Calculated properties

compound; space group; system; theory; atomic volume [Å³ per atom]; observed
rhombohedral KNbO3; R3m; -; LDA; 12.4; KNbO3 (P4mm): volume = 12.98 Å³/atom (diffraction)
PX-phase PbTiO3; -; +3% (001) biaxial strain; CHGNet 0.3.0 (machine-learned potential); 16.1; unstrained PbTiO3 (I4/m): volume = 14.65 Å³/atom (293 K, diffraction)
In2PAs; P3m1; -; revPBE+D3(BJ); 26.8; -
tantalum vanadium molybdenum silicide TaVMoSi6; P2; -1.2% (001) biaxial strain; PBE; 13.5; -
intermetallic Mg2PtGa; F-43m; -; SevenNet-0 (machine-learned potential); 16.4; -
simple cubic Bi; -; -; r2SCAN; 34.5; Bi (R-3m): volume = 34.99 Å³/atom (4 K, diffraction)
Cr3Si-type Nb3Sb; -; -2% (111) biaxial strain; PET-OMat-S (machine-learned potential); 18.5; unstrained Nb3Sb (Pm-3n): volume = 18.24 Å³/atom (diffraction)
β-quartz SiO2; -; -; optB86b-vdW; 13.9; volume = 13.23 Å³/atom (diffraction)
intermetallic Ti2ZnSn; Pmmm; 4.5 GPa; r2SCAN+rVV10; 16.4; -
indium manganese titanium telluride In2MnTiTe4; I-42m; -; PBEsol; 28.8; -
WC-type MoN; -; -; PW91; 10.2; MoN (P63mc): volume = 10.01 Å³/atom (diffraction)
luzonite-type In0.75Ga0.25As; P-43m; ε_[110] = -4.5%, uniaxial; LDA; 25.5; -
tantalum tungsten molybdenum phosphide Ta2WMoP4; Pmm2; ε_[100] = -1%, uniaxial; PET-OMAD-S (machine-learned potential); 14.7; -
Hg4Zn4S7Se; P3m1; ε_[0001] = -4.5%, uniaxial; PET-OMat-S (machine-learned potential); 23.5; -
ordered Hf0.5Zr0.5O2; Pmmn; ε_[100] = +1%, uniaxial; LDA; 10.7; -
1T-TiSSe; P3m1; -; rev-vdW-DF2; 20.2; -
Ba2Sr2Sn3Si5; Cm; -2% biaxial strain in the (001) plane; PBE; 28.5; -
aluminum nitride AlN; P-6m2; -; PBEsol; 8.8; AlN (P63mc): volume = 10.43 Å³/atom (diffraction)
BC2N; P2221; -; MACE-MPA-0+D3(BJ) (machine-learned potential); 5.9; -
ordered Ga0.75Al0.25P; P3m1; -; rSCAN; 20.5; -
Li3Bi; Fm-3m; at 2 GPa; PBEsol; 17.3; -
hafnium zirconium titanium nitride Hf2ZrTiN4; P2/m; -1% (100) biaxial strain; PBEsol; 10.9; -
Pb2Si3Ge5; I-4m2; -; PBEsol; 24.9; -
B6N5P; R3; -; PBEsol; 6.8; -